At the BEEF-vdW level, the point defect Ta_Hf in MgHfZrZn in P4mm (substitution level 1/8) (remark: doubtful: it includes the strain energy of another functional's geometry) shows a substitutional energy of 0.6 eV. According to mBEEF, a nanosheet of Mo₄Se₇S in R3m (2L) (remark: doubtful) has an IP of 5.5 eV. When SrZnO2 (Pnma) is measured, the volume is 13.90 Å³/atom (diffraction). At the rigid-ion Morse (force field) level, strontium zinc oxide in Pnma shows a mean atomic volume of 14 Å3/atom. At the PET-OMat-S (machine-learned potential) level, the point defect Al_Si in AuAg₂SiSe₄ in I4̄2m (substitution level 1/4) shows a substitutional energy of -0.6 eV. According to DFT-LDA, the point defect Zr_Ti (site 1 of 2) in Ti₂AlC in R3m (substitution level 1/14) (remark: doubtful: it includes the strain energy of another functional's geometry) has a substitutional energy of 0.5 eV. At the r²SCAN+D3(BJ)-ATM level, the KClF₂(112̄0) surface in R3̄m (10.8 Å thin film) shows an IP of 6.7 eV. At the r²SCAN+rVV10 level, tin sesquioxide in R3̄ shows a calculated band gap of 2.6 eV. According to AM05, a neutral As interstitial in Y2ScAs2 in P4/mbm (30-atom cell) has an average DOS within approximately ±0.4 eV of the Fermi level of 0.639 states/eV per atom.